Computed values

Task: estimate the HSE06@PBE result for the (001) surface of α-PbO2-type SnO2 in Pbcn (7.9 Å film).
Answer: electron affinity χ 6.37 eV
Measurements on SnO2 (rutile, P42/mnm) find an electron affinity of 4.5 eV (approximate, from conduction band minimum versus vacuum).

Q: What does vdW-DF-cx give for an In atom occupying a W lattice site in WVS₄ in P6̄m2 (1-in-4 replacement) (remark: doubtful: it includes the strain energy of another functional's geometry)?
A: The substitution energy is 5.46 eV.

Q: What does DFT-PBE give for a neutral Si interstitial in FeB-type HfSi in Pnma (32-atom cell, Hf-rich)?
A: The formation energy E_f is 5.98 eV.

Task: estimate the DFT-PBEsol result for full-Heusler TiCo₂Sn.
Answer: DOS within ~0.4 eV of E_F 0.581 states/eV per atom, electron spin polarization in an energy window around E_F -5.11 % and maximum local spin moment 1.011 μ_B
Measurements on TiCo2Sn (Fm-3m) find an ordered moment of 1.03 μB (for Co, Moment per Co).